Experiment gives Ca3N2 (α, anti-bixbyite, Ia-3) a band gap of 1.55 eV. DFT-r2SCAN gives Ca3N2 (calcium nitride) in Pbcn, orthorhombic a computed minimum direct band gap of 1.86 eV. DFT-HSE06 predicts that chalcopyrite ZnSiSb2 has a computed minimum direct band gap of 1.39 eV and a computed E_g^SOC of 0.97 eV. DFT-HSE06 gives KBe2Br3Cl2 in C2, monoclinic a computed minimum direct band gap of 6.40 eV. DFT-HSE06 gives NaTi2(AsO4)3 in R-3c, rhombohedral a computed minimum direct band gap of 4.33 eV. DFT-HSE06 gives elpasolite-type Cs2AgInF6 a computed minimum direct band gap of 4.30 eV, a ρ of 5.21 g/cc and an energy above the convex hull of competing phases of -29 meV per atom. DFT-HSE06 predicts that NaBeN in P4/nmm, tetragonal has a computed minimum direct band gap of 3.67 eV. DFT-HSE06 gives CsHS (cesium hydrosulfide) in P4/nmm, tetragonal a computed minimum direct band gap of 4.18 eV. DFT-HSE06 predicts that RbYHgS3 in P21/m, monoclinic has a computed minimum direct band gap of 2.92 eV. DFT-HSE06 predicts that Ag2FeGaS4 in I-4, tetragonal has a computed minimum direct band gap of 2.00 eV. When PbWO4 (scheelite, I41/a) is measured, the band gap is 3.9 eV. DFT-HSE06 predicts that PbWO4 (lead tungstate) in P2/c, monoclinic has a computed minimum direct band gap of 3.27 eV. DFT-HSE06 predicts that LaBiO2Se in Cmcm, orthorhombic has a computed minimum direct band gap of 2.89 eV. In experiments on LaGaO3 (Pnma), the band gap is 4.4 eV. DFT-HSE06 predicts that orthorhombic lanthanum gallate in Pnma, orthorhombic has a computed minimum direct band gap of 5.51 eV. DFT-HSE06 predicts that rhombohedral LaOF in R-3m has a computed minimum direct band gap of 6.02 eV. As measured, Ag2GeS3 (Cmc21) has a smallest direct gap of 2.13 eV (powder, UV-vis diffuse reflectance). r2SCAN+rVV10 gives Ag2GeS3 in Cmc21, orthorhombic a computed minimum direct band gap of 1.15 eV. DFT-HSE06 predicts that Li5InO4 in I-42m has a computed minimum direct band gap of 4.58 eV. DFT-HSE06 predicts that NiFeP2S2 in P21/c, monoclinic has a computed minimum direct band gap of 0.72 eV.